crystal & symmetry & system & theory & remark & result & experimental value \\
\hline
LaB$_{6}$ & No. 221 & neutral La interstitial (La$_{\mathrm{i}}$), supercell size: 28 atoms, chemical potential limit: La-rich & PET-OMAD-S (machine-learned potential) & - & E$_{form}$ 7.27 eV & - \\
Al2NP & P3m1 & (11-20) surface, 7.0 Å film & PBEsol & doubtful: it includes the strain energy of another functional's geometry & surface energy 0.48 J m⁻² & - \\
CdZnGe$_{2}$O$_{6}$ & No. 146 & neutral Ge vacancy (V$_{\mathrm{Ge}}$) (site 1 of 2), cell size N$_{atoms}$ = 40 & PBE & - & mean radial shift ⟨Δr⟩ of the defect's first neighbours (negative if inward) 0.349 angstrom; maximum host-atom displacement 0.532 angstrom & - \\
SnSSe & No. 156 & nanosheet, number of layers: 3 & PBE+D3(BJ) & - & cleavage energy 0.35 J m⁻² & - \\
Ca$_{4}$P$_{2}$O & No. 69 & (110) biaxial strain ε$_{∥}$ = +1.5%, ordered-cell indexing & PBE & - & calculated largest gap near E$_{F}$ 1.289 eV; calculated HOMO-LUMO gap 1.289 eV & - \\
Cu$_{3}$Sn(0001) surface & No. 194 & t$_{film}$ = 6.4 Å & PBEsol & - & mean NN distance 2.614 angstrom; slab thickness d between the centres of the outermost atoms 4.750 angstrom; minimum nearest-neighbour distance 2.575 angstrom & - \\
Ba$_{2}$SnTiO$_{6}$ & No. 38 & - & r2SCAN & - & calculated largest gap near E$_{F}$ 2.547 eV; calculated HOMO-LUMO gap 2.547 eV & - \\
SnO$_{2}$(010) surface & No. 61 & t$_{film}$ = 9.7 Å & PBEsol & - & CBM depth below vacuum 6.46 eV & SnO2 (phase not stated): electron affinity = 4.3 eV (conduction band minimum relative to vacuum) \\
molybdenite (MoS$_{2}$) & No. 194 & neutral Mo vacancy (V$_{\mathrm{Mo}}$), cell size N$_{atoms}$ = 24 & vdW-DF-cx & doubtful: the moment doesn't fit the electron count, so bands are partly filled on this k-mesh & total magnetic moment per cell 1.859 Bohr magnetons; highest spin moment of any atom 0.255 Bohr magnetons & - \\
Mo$_{2}$SeTe$_{3}$ & No. 156 & neutral Te vacancy (V$_{\mathrm{Te}}$) (site 2 of 3), 24-atom supercell, elemental reference states & rVV10 & - & E$_{form}$ 2.60 eV & - \\
Mg$_{3}$Zn$_{2}$S$_{5}$ & No. 139 & - & PBE+D3 & - & calculated largest gap near E$_{F}$ 0.800 eV; calculated HOMO-LUMO gap 0.800 eV & - \\
β-GaAlO$_{3}$(100) surface & - & t$_{film}$ = 5.9 Å & PBE & - & calculated E$_{g}$^dir 2.969 eV & GaAlO3 (alloy, R-3c): band gap = 6.45 eV (film, XPS energy-loss onset) \\
CuInTe$_{2}$ & No. 115 & nanosheet, number of layers: 2 & r2SCAN+D3(BJ) & - & CBM depth below vacuum 3.89 eV & - \\
MgAu$_{2}$SiS$_{4}$ & No. 31 & nanosheet, number of layers: 2 & PBE+D3(BJ) & - & mean NN distance 2.234 angstrom; thickness t measured between outermost atomic centres 12.00 angstrom; mean interlayer spacing ⟨d⟩ 6.956 angstrom & - \\
MgZnO$_{2}$ & No. 31 & +1% (001) epitaxial strain, {100} in tetragonal indexing & PBEsol & - & lattice constant a 3.301 angstrom; cell length b 5.527 angstrom; c 5.451 angstrom & - \\
AuSbS$_{2}$ & No. 99 & nanosheet, 1 ML & PBE+D3(BJ) & - & mean NN distance 2.496 angstrom; thickness t measured between outermost atomic centres 1.359 angstrom; lattice constant a 4.850 angstrom & - \\